Formula; Symmetry; Case; Theory; Volume [Å³ per atom]; measured
HgGaSn2O6; R3; +3% biaxial strain in the (0001) plane; GGA-PBEsol; 12.8; -
TiSiS4; P-4m2; -; LDA; 20.6; -
SrNi2As2; P4/nmm; -; GGA-PBEsol; 16.8; -
ZnHfO3; R3c; -1% biaxial strain parallel to (11-20); SevenNet-l3i5 (machine-learned potential); 11.7; -
BaTi3O6; P4/mmm; -; GGA-PBEsol; 11.7; -
TaCo2; Fd-3m; -1% biaxial strain parallel to (111); PET-OMat-S (machine-learned potential); 12.5; unstrained TaCo2 (Fd-3m): volume = 12.59 Å³/atom (diffraction)
thortveitite-type Lu2Si2O7; -; -; r2SCAN+rVV10; 12.4; volume = 12.51 Å³/atom (293 K, diffraction)
Na2Cd3Te4; P-43m; at p = 1.5 GPa; GGA-PBEsol; 32.0; -
AuSbSSe; R3m; at p = 4 GPa; LAK; 27.4; -
ScNbO4; P-4m2; -; r²SCAN; 10.6; -
zinc-blende GaP; F-43m; -; optB88-vdW; 21.1; volume = 20.24 Å³/atom (diffraction)
GeSn2SSe2; P3m1; -; GGA-PBEsol; 23.9; -
B20 CoSi; -; uniaxially strained by -3% along [001]; PET-OMat-S (machine-learned potential); 10.7; -
Ag2HgSiO4; Pc; -0.8% uniaxial strain along [010]; SevenNet-l3i5 (machine-learned potential); 15.0; -
WS2; P63/mmc; +4.5% biaxial strain in the (0001) plane; GFN1-xTB (tight binding); 18.3; unstrained WS2 (P63/mmc): volume = 17.68 Å³/atom (diffraction)
Sr2TiRuO6; P4/mbm; -2% biaxial strain parallel to (001); SevenNet-l3i5 (machine-learned potential); 12.1; -